DFT results

Crystal  Space group  System  Functional  Remark  Result  expt.
GaInNb₄C₂  P-6m2  -  HISS  -  electronic DOS in a window of about ±0.4 eV centered on the Fermi energy 0.325 states/eV per atom  -
(110) CrMoV₂ surface  Fm-3m  12.6 Å thin film  PBEsol  -  computed E_gap 0.00 eV  -
Zr3As2  Pnma  (001) surface, 10.1 Å film  TASK  -  computed E_gap 0.00 eV  -
Sn₂LiNaBr₆  R3  Al(Sn) (site 1 of 2), substituted fraction x = 1/6  optPBE-vdW  -  computed ε(lowest unoccupied) − ε(highest occupied) 0.977 eV  -
MgPt₂La₂  P4/mbm  -  PET-OMAD-S (machine-learned potential)  -  bulk elastic modulus 73 GPa  -
(110) Zn₅La₄Ca surface  P4/mmm  10.4 Å thin film  BLYP  -  workfunction 1.71 eV  -
calcium orthotellurate  P2₁/c  P(O) (site 2 of 3), substituted fraction x = 1/24  HSE06  -  computed largest gap near E_F 1.994 eV; computed ε(lowest unoccupied) − ε(highest occupied) 1.664 eV; total magnetization of the cell 1 μ_B; maximum site-projected spin moment 0.458 μ_B  -
La2W2O9  P-1  -  SCAN+rVV10  -  computed largest gap near E_F 3.558 eV; computed ε(lowest unoccupied) − ε(highest occupied) 3.558 eV  -
orthorhombic perovskite potassium niobate  -  -  PET-OMAD-S+D3(BJ) (machine-learned potential)  -  average volume per atom 12.6 Å3/atom  volume = 12.94 Å³/atom (diffraction)
(001) Ir₅Sc₆Mg surface  Immm  13.7 Å thin film  HSE06  doubtful: it includes the strain energy of another functional's geometry  E_surf 1.96 J m⁻²  -
tavorite-type LiPVO₄F  -  Mo(V) (site 1 of 2), 25% Mo-doped  HSE06  -  computed largest gap near E_F 2.314 eV; computed ε(lowest unoccupied) − ε(highest occupied) 2.314 eV; total magnetization of the cell 9 μ_B  -
Hf2V3Mo2  C2/m  -  PBEsol  -  average volume per atom 15.7 Å3/atom  -
Mo2SSeTe2  -  neutral Mo vacancy (next to 1 S, 2 Se and 3 Te) in a sheet, 36-atom cell  HSE06  doubtful  electron affinity (EA) 4.66 eV  -
Ru₅Mo₂  R-3m  Au(Ru) (site 3 of 3), 5% Au-doped  r2SCAN  -  unit-cell edge length a 2.721 Å; lattice parameter c 46.78 Å; ⟨d⟩ from the doped site to its 12 NNs 2.745 Å; per-atom volume change ΔV/V_0 0.848 %  -
Al₈Cd₂As₇PS₂  Pm  -  r2SCAN  -  strong-absorption onset (α = 10 μm⁻¹) 3.277 eV; reflectivity R(λ = 589 nm) 26.01 %; refractive index at 589 nm 3.082; extinction coefficient at 589 nm 0.004; refractive index at 193 nm 1.628; extinction coefficient at 193 nm 2.536  -
Ca6ZrSe8  Fm-3m  neutral H interstitial, 30-atom cell  HSE03  -  computed largest gap near E_F 2.382 eV; computed ε(lowest unoccupied) − ε(highest occupied) 0.000 eV  -
(11-20) Ta₃TiC₂Sn₂ surface  P3m1  8.0 Å thin film  HSE06  -  workfunction 4.01 eV  -
(001) TlBeBr₃ surface  C2/m  10.8 Å thin film  r2SCAN  -  computed E_gap 4.11 eV  -
(110) ordered TlBr₀.₈I₀.₂ surface  I4/mmm  13.3 Å thin film  r2SCAN  -  E_vac − E_VBM 5.36 eV  -
GaOs₄  I4/m  -  r2SCAN  -  computed E_gap 0.00 eV  -
(10-11) In₃Ti₄ surface  P6₃/m  7.8 Å thin film  PBEsol  -  E_surf 1.62 J m⁻²  -
plutonium monobismuthide  Fm-3m  W(Pu), substituted fraction x = 1/16  LDA  -  electronic DOS in a window of about ±0.4 eV centered on the Fermi energy 3.774 states/eV per atom; spin polarization near the Fermi level 92.11 %; maximum site-projected spin moment 5.026 μ_B  -
Bi₃Sc₅O₄S₈  Imm2  -  r²SCAN+D3(BJ)  -  average volume per atom 18.8 Å3/atom  -
NiIrCa₂O₆  C2/m  Pt(Ir), substituted fraction x = 1/4  r2SCAN  -  unit-cell edge length a 9.411 Å; b 5.390 Å; lattice parameter c 5.468 Å; ⟨d⟩ from the doped site to its 6 NNs 1.994 Å; per-atom volume change ΔV/V_0 -0.007 %  -
NiTiHfSi₂  Pmc2₁  -  MACE-MPA-0 (machine-learned potential)  -  bulk elastic modulus 160 GPa  -
GeSi3  Pmmn  (100) surface, 7.8 Å film, hydrogen-capped  HISS  -  electron affinity (EA) 3.12 eV  -
antifluorite magnesium germanide  Fm-3m  Ca(Mg), substituted fraction x = 1/16  HSE06  -  computed largest gap near E_F 0.654 eV; computed ε(lowest unoccupied) − ε(highest occupied) 0.654 eV  undoped Mg2Ge (antifluorite, Fm-3m): band gap = 0.54 eV (298 K)
SnGeBi₄Te₈  Cm  -  HSE06@PBE  -  computed E_gap 0.28 eV  -
(11-20) LuKO₂ surface  P6₃/mmc  8.4 Å thin film  r2SCAN  -  electron affinity (EA) 0.91 eV  -
GaIn₆YN₈  P-42m  Hg(In) (site 3 of 3), substituted fraction x = 1/12  mBEEF  doubtful: it includes the strain energy of another functional's geometry  ΔE_sub 3.37 eV  -
(010) Ga₂InSc₂N₅ surface  C2/m  9.0 Å thin film  HSE06  -  electron affinity (EA) 2.19 eV  -
Ga₃BNAs₃  P1  -  BEEF-vdW  -  electronic DOS in a window of about ±0.4 eV centered on the Fermi energy 0.099 states/eV per atom  -